Task: estimate the r2SCAN, harmonic result for Mg32GeSi15 (Im-3m, No. 229) (element: Ge).
Answer: r2SCAN wavenumber of the lowest Γ-point optical phonon (negative when imaginary) 120 cm-1, r2SCAN wavenumber of the highest optical mode at Γ excluding the non-analytical term 344 cm-1, lowest wavenumber of the cell-doubling phonons calculated with r2SCAN (negative if imaginary) 96 cm-1, wavenumber of the largest imaginary mode at the r²SCAN level (written as negative, 0 if absent) 0 cm-1, phonon cutoff frequency from r2SCAN 354 cm-1 and centre of gravity of the r²SCAN vibrational density of states 228 cm-1

Task: estimate the r2SCAN, harmonic result for CuHg2BSe4 (I-4).
Answer: r2SCAN wavenumber of the lowest Γ-point optical phonon (negative when imaginary) 27 cm-1, r2SCAN wavenumber of the highest optical mode at Γ excluding the non-analytical term 537 cm-1, lowest wavenumber of the cell-doubling phonons calculated with r2SCAN (negative if imaginary) 23 cm-1, wavenumber of the largest imaginary mode at the r²SCAN level (written as negative, 0 if absent) 0 cm-1, phonon cutoff frequency from r2SCAN 556 cm-1 and centre of gravity of the r²SCAN vibrational density of states 173 cm-1

Q: What does r2SCAN, harmonic give for CaCu2O4 (I41/a)?
A: The r2SCAN wavenumber of the lowest Γ-point optical phonon (negative when imaginary) is 172 cm-1, the r2SCAN wavenumber of the highest optical mode at Γ excluding the non-analytical term is 688 cm-1, the lowest wavenumber of the cell-doubling phonons calculated with r2SCAN (negative if imaginary) is 98 cm-1, the wavenumber of the largest imaginary mode at the r²SCAN level (written as negative, 0 if absent) is 0 cm-1, the phonon cutoff frequency from r2SCAN is 691 cm-1 and the centre of gravity of the r²SCAN vibrational density of states is 375 cm-1.

Task: estimate the r2SCAN, harmonic result for ScCrC2 (P63/mmc, No. 194).
Answer: r2SCAN wavenumber of the lowest Γ-point optical phonon (negative when imaginary) 172 cm-1, r2SCAN wavenumber of the highest optical mode at Γ excluding the non-analytical term 871 cm-1, lowest wavenumber of the cell-doubling phonons calculated with r2SCAN (negative if imaginary) 103 cm-1, wavenumber of the largest imaginary mode at the r²SCAN level (written as negative, 0 if absent) 0 cm-1, phonon cutoff frequency from r2SCAN 871 cm-1 and centre of gravity of the r²SCAN vibrational density of states 418 cm-1

Q: What does r2SCAN+rVV10, harmonic give for rock-salt ScSe (Fm-3m)?
A: The r2SCAN wavenumber of the lowest Γ-point optical phonon (negative when imaginary) is 244 cm-1, the r2SCAN wavenumber of the highest optical mode at Γ excluding the non-analytical term is 244 cm-1, the lowest wavenumber of the cell-doubling phonons calculated with r2SCAN (negative if imaginary) is 55 cm-1, the wavenumber of the largest imaginary mode at the r²SCAN level (written as negative, 0 if absent) is 0 cm-1, the phonon cutoff frequency from r2SCAN is 246 cm-1 and the centre of gravity of the r²SCAN vibrational density of states is 158 cm-1.

Task: estimate the r2SCAN, harmonic result for Hf8C2O (C2/m, No. 12).
Answer: r2SCAN wavenumber of the lowest Γ-point optical phonon (negative when imaginary) 27 cm-1, r2SCAN wavenumber of the highest optical mode at Γ excluding the non-analytical term 630 cm-1, lowest wavenumber of the cell-doubling phonons calculated with r2SCAN (negative if imaginary) 55 cm-1, wavenumber of the largest imaginary mode at the r²SCAN level (written as negative, 0 if absent) 0 cm-1, phonon cutoff frequency from r2SCAN 632 cm-1 and centre of gravity of the r²SCAN vibrational density of states 233 cm-1

Task: estimate the r2SCAN, harmonic result for BaGa2As2O7 (R32, No. 155).
Answer: r2SCAN wavenumber of the lowest Γ-point optical phonon (negative when imaginary) 44 cm-1, r2SCAN wavenumber of the highest optical mode at Γ excluding the non-analytical term 962 cm-1, lowest wavenumber of the cell-doubling phonons calculated with r2SCAN (negative if imaginary) 17 cm-1, wavenumber of the largest imaginary mode at the r²SCAN level (written as negative, 0 if absent) 0 cm-1, phonon cutoff frequency from r2SCAN 989 cm-1 and centre of gravity of the r²SCAN vibrational density of states 342 cm-1

Task: estimate the r2SCAN, harmonic result for SrYCuS3 (Pnma).
Answer: r2SCAN wavenumber of the lowest Γ-point optical phonon (negative when imaginary) 36 cm-1, r2SCAN wavenumber of the highest optical mode at Γ excluding the non-analytical term 309 cm-1, lowest wavenumber of the cell-doubling phonons calculated with r2SCAN (negative if imaginary) 26 cm-1, wavenumber of the largest imaginary mode at the r²SCAN level (written as negative, 0 if absent) 0 cm-1, phonon cutoff frequency from r2SCAN 317 cm-1 and centre of gravity of the r²SCAN vibrational density of states 181 cm-1

Q: What does r2SCAN, harmonic give for CsAuTe (Pmma, No. 51)?
A: The r2SCAN wavenumber of the lowest Γ-point optical phonon (negative when imaginary) is 35 cm-1, the r2SCAN wavenumber of the highest optical mode at Γ excluding the non-analytical term is 196 cm-1, the lowest wavenumber of the cell-doubling phonons calculated with r2SCAN (negative if imaginary) is 19 cm-1, the wavenumber of the largest imaginary mode at the r²SCAN level (written as negative, 0 if absent) is 0 cm-1, the phonon cutoff frequency from r2SCAN is 201 cm-1 and the centre of gravity of the r²SCAN vibrational density of states is 71 cm-1.

Q: What does r2SCAN, harmonic give for LaNbN2 (R-3m)?
A: The r2SCAN wavenumber of the lowest Γ-point optical phonon (negative when imaginary) is 88 cm-1, the r2SCAN wavenumber of the highest optical mode at Γ excluding the non-analytical term is 498 cm-1, the lowest wavenumber of the cell-doubling phonons calculated with r2SCAN (negative if imaginary) is 79 cm-1, the wavenumber of the largest imaginary mode at the r²SCAN level (written as negative, 0 if absent) is 0 cm-1, the phonon cutoff frequency from r2SCAN is 516 cm-1 and the centre of gravity of the r²SCAN vibrational density of states is 291 cm-1.

Task: estimate the r2SCAN+rVV10, harmonic result for Sc3AsTe2 (R-3m, No. 166).
Answer: r2SCAN wavenumber of the lowest Γ-point optical phonon (negative when imaginary) 102 cm-1, r2SCAN wavenumber of the highest optical mode at Γ excluding the non-analytical term 255 cm-1, lowest wavenumber of the cell-doubling phonons calculated with r2SCAN (negative if imaginary) 55 cm-1, wavenumber of the largest imaginary mode at the r²SCAN level (written as negative, 0 if absent) 0 cm-1, phonon cutoff frequency from r2SCAN 255 cm-1 and centre of gravity of the r²SCAN vibrational density of states 163 cm-1

Task: estimate the r2SCAN, harmonic result for BaSr5O6 (C2/m).
Answer: r2SCAN wavenumber of the lowest Γ-point optical phonon (negative when imaginary) 91 cm-1, r2SCAN wavenumber of the highest optical mode at Γ excluding the non-analytical term 430 cm-1, lowest wavenumber of the cell-doubling phonons calculated with r2SCAN (negative if imaginary) 69 cm-1, wavenumber of the largest imaginary mode at the r²SCAN level (written as negative, 0 if absent) 0 cm-1, phonon cutoff frequency from r2SCAN 463 cm-1 and centre of gravity of the r²SCAN vibrational density of states 210 cm-1

Q: What does r2SCAN, harmonic give for TaNbC2 (R-3m)?
A: The r2SCAN wavenumber of the lowest Γ-point optical phonon (negative when imaginary) is 89 cm-1, the r2SCAN wavenumber of the highest optical mode at Γ excluding the non-analytical term is 670 cm-1, the lowest wavenumber of the cell-doubling phonons calculated with r2SCAN (negative if imaginary) is 82 cm-1, the wavenumber of the largest imaginary mode at the r²SCAN level (written as negative, 0 if absent) is 0 cm-1, the phonon cutoff frequency from r2SCAN is 670 cm-1 and the centre of gravity of the r²SCAN vibrational density of states is 375 cm-1.

Q: What does r2SCAN, harmonic give for Li2ZrN2 (P-3m1, No. 164) (element: N)?
A: The r2SCAN wavenumber of the lowest Γ-point optical phonon (negative when imaginary) is 200 cm-1, the r2SCAN wavenumber of the highest optical mode at Γ excluding the non-analytical term is 639 cm-1, the lowest wavenumber of the cell-doubling phonons calculated with r2SCAN (negative if imaginary) is 89 cm-1, the wavenumber of the largest imaginary mode at the r²SCAN level (written as negative, 0 if absent) is 0 cm-1, the phonon cutoff frequency from r2SCAN is 702 cm-1 and the centre of gravity of the r²SCAN vibrational density of states is 416 cm-1.

Q: What does r2SCAN, harmonic give for Ti3Mn (Immm, No. 71)?
A: The r2SCAN wavenumber of the lowest Γ-point optical phonon (negative when imaginary) is 89 cm-1, the r2SCAN wavenumber of the highest optical mode at Γ excluding the non-analytical term is 281 cm-1, the lowest wavenumber of the cell-doubling phonons calculated with r2SCAN (negative if imaginary) is 53 cm-1, the wavenumber of the largest imaginary mode at the r²SCAN level (written as negative, 0 if absent) is 0 cm-1, the phonon cutoff frequency from r2SCAN is 317 cm-1 and the centre of gravity of the r²SCAN vibrational density of states is 209 cm-1.

Task: estimate the r2SCAN, harmonic result for LuAl3C3 (P63/mmc, No. 194).
Answer: r2SCAN wavenumber of the lowest Γ-point optical phonon (negative when imaginary) 59 cm-1, r2SCAN wavenumber of the highest optical mode at Γ excluding the non-analytical term 847 cm-1, lowest wavenumber of the cell-doubling phonons calculated with r2SCAN (negative if imaginary) -89 cm-1, wavenumber of the largest imaginary mode at the r²SCAN level (written as negative, 0 if absent) -89 cm-1 and phonon cutoff frequency from r2SCAN 847 cm-1

Q: What does r2SCAN, harmonic give for Y3ZrN4 (C2/m)?
A: The r2SCAN wavenumber of the lowest Γ-point optical phonon (negative when imaginary) is 144 cm-1, the r2SCAN wavenumber of the highest optical mode at Γ excluding the non-analytical term is 566 cm-1, the lowest wavenumber of the cell-doubling phonons calculated with r2SCAN (negative if imaginary) is 107 cm-1, the wavenumber of the largest imaginary mode at the r²SCAN level (written as negative, 0 if absent) is 0 cm-1, the phonon cutoff frequency from r2SCAN is 570 cm-1 and the centre of gravity of the r²SCAN vibrational density of states is 314 cm-1.

Q: What does r2SCAN+rVV10, harmonic give for spinel Lu2CdSe4?
A: The r2SCAN wavenumber of the lowest Γ-point optical phonon (negative when imaginary) is 43 cm-1, the r2SCAN wavenumber of the highest optical mode at Γ excluding the non-analytical term is 215 cm-1, the lowest wavenumber of the cell-doubling phonons calculated with r2SCAN (negative if imaginary) is 29 cm-1, the wavenumber of the largest imaginary mode at the r²SCAN level (written as negative, 0 if absent) is 0 cm-1, the phonon cutoff frequency from r2SCAN is 223 cm-1 and the centre of gravity of the r²SCAN vibrational density of states is 126 cm-1.

Q: What does r2SCAN, harmonic give for FeGa2Al6 (P-62m, No. 189)?
A: The r2SCAN wavenumber of the lowest Γ-point optical phonon (negative when imaginary) is 92 cm-1, the r2SCAN wavenumber of the highest optical mode at Γ excluding the non-analytical term is 332 cm-1, the lowest wavenumber of the cell-doubling phonons calculated with r2SCAN (negative if imaginary) is 56 cm-1, the wavenumber of the largest imaginary mode at the r²SCAN level (written as negative, 0 if absent) is 0 cm-1, the phonon cutoff frequency from r2SCAN is 346 cm-1 and the centre of gravity of the r²SCAN vibrational density of states is 213 cm-1.

Task: estimate the r2SCAN, harmonic result for Al7C3N3 (P63mc).
Answer: r2SCAN wavenumber of the lowest Γ-point optical phonon (negative when imaginary) 58 cm-1, r2SCAN wavenumber of the highest optical mode at Γ excluding the non-analytical term 862 cm-1, lowest wavenumber of the cell-doubling phonons calculated with r2SCAN (negative if imaginary) 31 cm-1, wavenumber of the largest imaginary mode at the r²SCAN level (written as negative, 0 if absent) 0 cm-1, phonon cutoff frequency from r2SCAN 905 cm-1 and centre of gravity of the r²SCAN vibrational density of states 490 cm-1

Q: What does r2SCAN, harmonic give for Al2MoO6 (P42/mnm, No. 136)?
A: The r2SCAN wavenumber of the lowest Γ-point optical phonon (negative when imaginary) is 87 cm-1, the r2SCAN wavenumber of the highest optical mode at Γ excluding the non-analytical term is 873 cm-1, the lowest wavenumber of the cell-doubling phonons calculated with r2SCAN (negative if imaginary) is 72 cm-1, the wavenumber of the largest imaginary mode at the r²SCAN level (written as negative, 0 if absent) is 0 cm-1, the phonon cutoff frequency from r2SCAN is 873 cm-1 and the centre of gravity of the r²SCAN vibrational density of states is 446 cm-1.

Task: estimate the r2SCAN, harmonic result for Ti3AlN (Pm-3m, No. 221).
Answer: r2SCAN wavenumber of the lowest Γ-point optical phonon (negative when imaginary) 137 cm-1, r2SCAN wavenumber of the highest optical mode at Γ excluding the non-analytical term 640 cm-1, lowest wavenumber of the cell-doubling phonons calculated with r2SCAN (negative if imaginary) -117 cm-1, wavenumber of the largest imaginary mode at the r²SCAN level (written as negative, 0 if absent) -117 cm-1 and phonon cutoff frequency from r2SCAN 640 cm-1

Q: What does r2SCAN, harmonic give for TaV2C (Cmcm, No. 63)?
A: The r2SCAN wavenumber of the lowest Γ-point optical phonon (negative when imaginary) is 133 cm-1, the r2SCAN wavenumber of the highest optical mode at Γ excluding the non-analytical term is 576 cm-1, the lowest wavenumber of the cell-doubling phonons calculated with r2SCAN (negative if imaginary) is 94 cm-1, the wavenumber of the largest imaginary mode at the r²SCAN level (written as negative, 0 if absent) is 0 cm-1, the phonon cutoff frequency from r2SCAN is 589 cm-1 and the centre of gravity of the r²SCAN vibrational density of states is 314 cm-1.

Q: What does r2SCAN, harmonic give for Hf6C (P-31m, No. 162)?
A: The r2SCAN wavenumber of the lowest Γ-point optical phonon (negative when imaginary) is 89 cm-1, the r2SCAN wavenumber of the highest optical mode at Γ excluding the non-analytical term is 555 cm-1, the lowest wavenumber of the cell-doubling phonons calculated with r2SCAN (negative if imaginary) is 63 cm-1, the wavenumber of the largest imaginary mode at the r²SCAN level (written as negative, 0 if absent) is 0 cm-1, the phonon cutoff frequency from r2SCAN is 557 cm-1 and the centre of gravity of the r²SCAN vibrational density of states is 176 cm-1.

Q: What does r2SCAN, harmonic give for BaPt3In2 (P6/mmm, No. 191)?
A: The r2SCAN wavenumber of the lowest Γ-point optical phonon (negative when imaginary) is -29 cm-1, the r2SCAN wavenumber of the highest optical mode at Γ excluding the non-analytical term is 201 cm-1, the lowest wavenumber of the cell-doubling phonons calculated with r2SCAN (negative if imaginary) is -23 cm-1, the wavenumber of the largest imaginary mode at the r²SCAN level (written as negative, 0 if absent) is -29 cm-1 and the phonon cutoff frequency from r2SCAN is 213 cm-1.

Q: What does r2SCAN, harmonic give for CdBe2Se3 (Fdd2)?
A: The r2SCAN wavenumber of the lowest Γ-point optical phonon (negative when imaginary) is 52 cm-1, the r2SCAN wavenumber of the highest optical mode at Γ excluding the non-analytical term is 531 cm-1, the lowest wavenumber of the cell-doubling phonons calculated with r2SCAN (negative if imaginary) is 31 cm-1, the wavenumber of the largest imaginary mode at the r²SCAN level (written as negative, 0 if absent) is 0 cm-1, the phonon cutoff frequency from r2SCAN is 536 cm-1 and the centre of gravity of the r²SCAN vibrational density of states is 243 cm-1.

Task: estimate the r2SCAN, harmonic result for ilmenite-type LiNbO3 (R-3).
Answer: r2SCAN wavenumber of the lowest Γ-point optical phonon (negative when imaginary) 174 cm-1, r2SCAN wavenumber of the highest optical mode at Γ excluding the non-analytical term 789 cm-1, lowest wavenumber of the cell-doubling phonons calculated with r2SCAN (negative if imaginary) 53 cm-1, wavenumber of the largest imaginary mode at the r²SCAN level (written as negative, 0 if absent) 0 cm-1, phonon cutoff frequency from r2SCAN 824 cm-1 and centre of gravity of the r²SCAN vibrational density of states 369 cm-1
When LiNbO3 (R-3) is measured, the highest zone-centre phonon is 738 cm⁻¹ (powder, Raman scattering).

Q: What does r2SCAN, harmonic give for Ti3PtC (R-3c, No. 167)?
A: The r2SCAN wavenumber of the lowest Γ-point optical phonon (negative when imaginary) is 18 cm-1, the r2SCAN wavenumber of the highest optical mode at Γ excluding the non-analytical term is 639 cm-1, the lowest wavenumber of the cell-doubling phonons calculated with r2SCAN (negative if imaginary) is 78 cm-1, the wavenumber of the largest imaginary mode at the r²SCAN level (written as negative, 0 if absent) is 0 cm-1, the phonon cutoff frequency from r2SCAN is 649 cm-1 and the centre of gravity of the r²SCAN vibrational density of states is 286 cm-1.

Task: estimate the r2SCAN, harmonic result for Co4SnSb12 (Im-3).
Answer: r2SCAN wavenumber of the lowest Γ-point optical phonon (negative when imaginary) 34 cm-1, r2SCAN wavenumber of the highest optical mode at Γ excluding the non-analytical term 251 cm-1, lowest wavenumber of the cell-doubling phonons calculated with r2SCAN (negative if imaginary) -36 cm-1, wavenumber of the largest imaginary mode at the r²SCAN level (written as negative, 0 if absent) -36 cm-1 and phonon cutoff frequency from r2SCAN 252 cm-1

Q: What does r2SCAN, harmonic give for α'-Sr2SiO4 (Pnma, No. 62)?
A: The r2SCAN wavenumber of the lowest Γ-point optical phonon (negative when imaginary) is -58 cm-1, the r2SCAN wavenumber of the highest optical mode at Γ excluding the non-analytical term is 978 cm-1, the lowest wavenumber of the cell-doubling phonons calculated with r2SCAN (negative if imaginary) is -61 cm-1, the wavenumber of the largest imaginary mode at the r²SCAN level (written as negative, 0 if absent) is -61 cm-1 and the phonon cutoff frequency from r2SCAN is 1033 cm-1.

Q: What does r2SCAN, harmonic give for Rb2HgF4 (I4/mmm, No. 139)?
A: The r2SCAN wavenumber of the lowest Γ-point optical phonon (negative when imaginary) is -15 cm-1, the r2SCAN wavenumber of the highest optical mode at Γ excluding the non-analytical term is 379 cm-1, the lowest wavenumber of the cell-doubling phonons calculated with r2SCAN (negative if imaginary) is -60 cm-1, the wavenumber of the largest imaginary mode at the r²SCAN level (written as negative, 0 if absent) is -60 cm-1 and the phonon cutoff frequency from r2SCAN is 453 cm-1.

Q: What does r2SCAN, harmonic give for CaRh2O4 (Pnma, No. 62)?
A: The r2SCAN wavenumber of the lowest Γ-point optical phonon (negative when imaginary) is 97 cm-1, the r2SCAN wavenumber of the highest optical mode at Γ excluding the non-analytical term is 662 cm-1, the lowest wavenumber of the cell-doubling phonons calculated with r2SCAN (negative if imaginary) is 49 cm-1, the wavenumber of the largest imaginary mode at the r²SCAN level (written as negative, 0 if absent) is 0 cm-1, the phonon cutoff frequency from r2SCAN is 668 cm-1 and the centre of gravity of the r²SCAN vibrational density of states is 376 cm-1.